Simulation summary

crystal & space group & case & functional & remark & result & experimental value \\
\hline
tetragonal Ti2NiB2 & P4/mbm & - & r2SCAN meta-GGA & - & density ρ 5.653 g/cm³; mean nearest-neighbor separation 2.112 Å; a 5.504 Å; unit cell dimension c 3.415 Å; average nearest-neighbor distance at the 12-coordinate Ni site 2.502 Å & - \\
zinc-blende GaN & F-43m & - & HSE06+BSE & - & refractive index at λ = 589 nm from the Bethe–Salpeter equation 2.561 & refractive index = 2.3 (zinc blende, infrared) \\
monoclinic AgHfNbO5 & C2/c & in the AgHfVO5 lattice & HISS & - & theoretical minimum direct energy gap 4.514 eV & - \\
tetragonal PbBr2 & P4_2/mnm & - & SevenNet-0 (machine-learned potential) & - & mean atomic volume 40.1 Å^3/atom & PbBr2 (Pnma): volume = 30.34 Å³/atom (diffraction) \\
BeZn3Se2Te2 & Pmm2 & at 3 GPa & DFT (PBEsol) & - & theoretical band gap Eg 1.49 eV & - \\
eta-Hf3N2 & R-3m & - & PET-OMat-S (machine-learned potential) & - & wavenumber of the lowest-lying optical phonon at the Brillouin zone centre (negative if imaginary) 87.48 1/cm & - \\
orthorhombic CaPb2F6 & Immm & - & r2SCAN meta-GGA & - & CBM effective mass 0.74 m₀ & - \\
orthorhombic BiSbIn2O6 & Pmn2_1 & +2% uniaxial strain parallel to [001] & DFT (PBEsol) & - & low-frequency dielectric constant 58.8 & - \\
tetragonal ZrTa3Si4Te4 & I4mm & - & r²SCAN+rVV10 & - & formation energy from the elements -0.54 eV atom⁻¹ & - \\
SrAg2SiS3Se & P1 & - & DFT (PBEsol) & - & hole effective mass (harmonic mean over directions) 0.354 m₀; Hill shear modulus 17.74 GPa; VRH Young's modulus 47.66 GPa; Poisson's ratio (Voigt–Reuss–Hill average) 0.343; longitudinal sound speed in the polycrystalline material 3.931 km/s & - \\
Ru2Rh3Al5 & P4/mmm & - & HSE06 hybrid DFT & - & DOS near EF (about ±0.2 eV) 0.216 states/eV per atom & - \\
hexagonal CsLuSe2 & P6_3/mmc & - & DFT (PBEsol) & - & wavenumber of the lowest-lying optical phonon at the Brillouin zone centre (negative if imaginary) 30.80 1/cm; average electronic part of the relative permittivity 6.010; static refractive index n(0) averaged over directions 2.451; birefringence (ne − no) -0.189 & - \\
tetragonal Ge5Se4Te & I4/mmm & - & r2SCAN meta-GGA & - & density ρ 5.783 g/cm³; mean nearest-neighbor separation 2.775 Å; a 4.033 Å; unit cell dimension c 28.48 Å; average nearest-neighbor distance at the 6-coordinate Ge site 2.851 Å & - \\
monoclinic MgZn2CdTe4 & Pm & - & revPBE0 & - & B0 40 GPa & - \\
Na2SnGeTe4 & Fmm2 & - & DFT (PBEsol) & - & formation energy from the elements -0.33 eV atom⁻¹ & - \\
Ni2Ga2Al & P-3m1 & +1% biaxial strain in the (0001) plane & HSE12 & - & DOS near EF (about ±0.2 eV) 0.200 states/eV per atom; ⟨σ∥⟩ (tension positive) 2.955 GPa & - \\
monoclinic CaCu2Sn2 & C2/m & -0.5% uniaxial strain parallel to [001] & DFT (PBEsol) & - & DOS near EF (about ±0.2 eV) 0.369 states/eV per atom; energy relative to the unstrained structure 0.205 meV per atom; uniaxial stress (+ tensile, − compressive) -0.521 GPa & - \\
LaAg2Al2 & I4/mmm & at 3 GPa & OFR2 & - & DOS near EF (about ±0.2 eV) 0.608 states/eV per atom & - \\
tetragonal Pb3SnSeTe3 & P4/mmm & ε_biax = +1% in the (001) plane & DFT-LDA & without LO-TO splitting & top zone-centre optical mode 123 1/cm & - \\
ScAsO4 & I41/a & - & r2SCAN meta-GGA & - & theoretical band gap Eg 4.25 eV & - \\
monoclinic Fr2Na3I3Cl2 & Cm & - & PET-MAD-S 1.6 (machine-learned potential) & - & mean atomic volume 39.2 Å^3/atom & - \\
monoclinic Na2ZnSnSTe3 & Cm & - & r2SCAN meta-GGA & - & average nearest-neighbor distance at the 4-coordinate Na site 2.970 Å & - \\
CaGaAlS4 & Cmcm & - & PET-MAD-S 1.6 (machine-learned potential) & - & formation energy from the elements -1.45 eV atom⁻¹ & - \\
rhombohedral InGa3As2Sb2 & R3m & - & r2SCAN meta-GGA & without LO-TO splitting & top zone-centre optical mode 254 1/cm & - \\
CsK3Au2Bi2 & Pm & - & r2SCAN meta-GGA & - & density ρ 5.814 g/cm³; mean nearest-neighbor separation 3.155 Å; a 6.458 Å; b 6.951 Å; unit cell dimension c 7.162 Å; lattice angle β of the conventional cell 109.4 ° & - \\
hexagonal ScInSe2 & P6_3/mmc & ε_biax = +1% in the (0001) plane & optB88-vdW & - & theoretical band gap Eg 0.22 eV & - \\
Cd3ZnTe2S2 & Pmm2 & - & vdW-DF-cx & - & CBM effective mass 0.08 m₀ & - \\
MnFeB2 & Amm2 & +3% biaxial strain in the (001) plane & HISS & - & DOS near EF (about ±0.2 eV) 0.219 states/eV per atom; spin polarisation near the Fermi level 9.94 %; largest atomic spin magnetic moment 3.540 μ_B; energy relative to the unstrained structure 14.92 meV per atom; ⟨σ∥⟩ (tension positive) 8.383 GPa & - \\
MgHfIrAl & F-43m & - & DFT (PBEsol) & without LO-TO splitting & top zone-centre optical mode 332 1/cm & - \\
orthorhombic Sc2PdZn & Immm & - & DFT-LDA & - & DOS near EF (about ±0.4 eV) 0.788 states/eV per atom & - \\
tetragonal BeCdSi2As4 & I-4 & - & WC & - & mean atomic volume 21.2 Å^3/atom & - \\
trigonal CSi3 & P3m1 & - & WC & - & mean atomic volume 14.8 Å^3/atom & - \\